Simulation summary

Mg2Ge3ZnS6 (P2/m) | HSEsol | calculated energy band gap: 0.00 eV
intermetallic Ti2PdAgGa4 (Amm2) | WC | calculated energy band gap: 0.00 eV
CaLaPd2As2 (calcium lanthanum palladium arsenide) (P-3m1), (0001) biaxial strain, ε = -0.75% | BEEF-vdW | calculated energy band gap: 0.00 eV
Rb2ZrI3Br3 (R-3m) | GLLB-SC | calculated energy band gap: 3.59 eV
ZrNb2Al4 (I4/mmm) | r2SCAN | calculated energy band gap: 0.00 eV
4H-SnS2 (P63mc) | HSE06+D3(BJ) | calculated energy band gap: 2.18 eV; vs observed: band gap = 2.22 eV (4-layer polytype, optical absorption)
VTe2 (vanadium telluride) (P63mc), (0001) biaxial strain, ε = +1.5% | HSE06 | calculated energy band gap: 0.00 eV
HfSn4Se10 (hafnium tin selenide) (P-3m1), uniaxial strain ε = -4.5% along [1-100] | sX-LDA | calculated energy band gap: 0.32 eV
KHS (Pmm2) | HSE06+D3(BJ) | calculated energy band gap: 3.96 eV
HgMgSe2 (R3m) | HSE06@PBE | calculated energy band gap: 1.06 eV
FeZnPb2O6 (iron zinc lead oxide) (R3), uniaxial strain ε = +3% along [0001] | vdW-DF-cx | calculated energy band gap: 0.00 eV
ordered ZnS0.5Se0.5 (Cm), uniaxial strain ε = -0.5% along [100] | r2SCAN | calculated energy band gap: 2.25 eV